DFT results

We ran r2SCAN on Ag21Hg3Si7BO32 (space group R3) and found that its mass density is 7.08 g/cm^3, its crystal binding energy relative to isolated atoms is 4.17 eV per atom and its electronic DOS g(E_F) is 0.32 per eV per atom.

We ran r2SCAN+rVV10 on HgP3Si21Zn3 (space group P-31m, No. 162) and found that its magnetic moment per atom is 0.00 μB per atom.

When BiGd9O15 (space group P-1, No. 2) is calculated with r2SCAN, the formation energy from the elements is -3.43 eV per atom.

When a neutral vacancy on the S sublattice in NaPS2Y2 (space group P-3m1, No. 164) is calculated with r2SCAN, the change in net magnetic moment per vacancy is 1.01 Bohr magnetons.

When KBiO2 (space group C2/c) is calculated with HSE06, the computed electronic band gap is 2.72 eV.

When a CsCl-type MgRh(310) slab is calculated with r2SCAN+rVV10, the WF is 3.90 eV.

We ran HSE06 on CuMn2NiS4 (space group I-42m, No. 121) and found that its computed electronic band gap is 0.52 eV.

When As17H17S23 (space group P1, No. 1) is calculated with r2SCAN+rVV10, the ΔE vs. competing phases is 24 meV/atom.

When a Mo2Te6W(001) slab (space group Cmcm, No. 63) (against: TiO2) is calculated with HSE06, as a correction to r2SCAN+rVV10, the ionization potential from the HSE06 hybrid functional is 5.05 eV and the EA (HSE06) is 3.82 eV.

When an AlAuPt2(001) slab (space group P4/nmm, No. 129) is calculated with r2SCAN, the WF is 5.21 eV.

When Sb4Se3 (space group R-3m, No. 166) is calculated with r2SCAN+D4, the mass density is 5.98 g/cm^3, the ΔE vs. competing phases is 24 meV/atom and the electronic DOS g(E_F) is 0.07 per eV per atom.

We ran r2SCAN on Mo3TcV4 (space group Pmmm, No. 47) and found that its rigidity modulus is 61 GPa and its modulus of elasticity in tension is 169 GPa.

When Co2MnNb (space group P4/mmm, No. 123) is calculated with r2SCAN, the mean energy for a set of vacant lattice sites is 2.22 eV.

When Mg2NaZr3 (space group P-6m2, No. 187) (face: (0 0 1)) is calculated with r2SCAN+rVV10, the proportion of the equilibrium particle surface occupied by the dominant facet type is 47 %, the degree of elongation of the equilibrium particle shape is 1, the equilibrium crystal shape (ECS) sphericity Ψ is 0.86 and the A({0001})/A_total from the Wulff construction is 47 %.

We ran r2SCAN on a Ba9O30Sn11(120) slab (space group P1, No. 1) (remark: may be polar) and found that its surface energy is 1.14 J/m².

We ran HSE06 on Ba3S7Zr2 (space group Cmcm, No. 63) and found that its computed minimum vertical gap between the valence and conduction bands is 1.76 eV. In the lab, Ba3S7Zr2 (P42/mnm) shows a band gap of 1.28 eV (single crystal, 295 K, photoluminescence peak).